DFT results

We ran r²SCAN on CaCdF4 (Cmmm, #65) and found that its theoretical smallest direct gap is 5.257 eV.

When In2PAs (Pmm2, #25) is calculated with LDA, the average volume per atom is 26.4 Å^3/atom.

We ran MACE-MPA-0+D3(BJ) (machine-learned potential) on Sr6PbSnO2 (P4/mmm, #123) and found that its Voigt–Reuss–Hill shear modulus is 38.61 GPa, its polycrystalline Young's modulus (Hill) is 91.61 GPa, its elastic stiffness c11 is 93.02 GPa, its elastic stiffness c12 is 26.43 GPa, its elastic stiffness c13 is 26.56 GPa and its elastic stiffness c33 is 93.04 GPa.

When SnSiC2 (R3m, #160) is calculated with PBEsol, the hole effective mass m_h* harmonically averaged over directions is 0.402 m_e, the Voigt–Reuss–Hill shear modulus is 117.1 GPa, the polycrystalline Young's modulus (Hill) is 285.5 GPa, the elastic stiffness c11 is 342.2 GPa and the elastic stiffness c12 is 88.41 GPa.

Experimentally, unstrained AlSb (F-43m) has a band gap of 1.6 eV. When aluminum antimonide (F-43m, #216) (under biaxial strain of -4.5% in the (001) plane, other dimensions fixed) is calculated with PBE, the theoretical VBM–CBM gap is 1.00 eV.

When Ge2Si (I-4m2, #119) (under biaxial strain of +2% in the (001) plane, other dimensions fixed) is calculated with GLLB-SC, the theoretical smallest direct gap is 0.639 eV.

We ran PBEsol on Cs2AuBiBr6 (P4/mmm, #123) (at a pressure of 2 GPa) and found that its average volume per atom is 33.5 Å^3/atom.

We ran Stillinger-Weber (force field) on Zn8S7Se (P3m1, #156) ((0001) in-plane biaxial strain of -0.75%) and found that its average volume per atom is 20.0 Å^3/atom.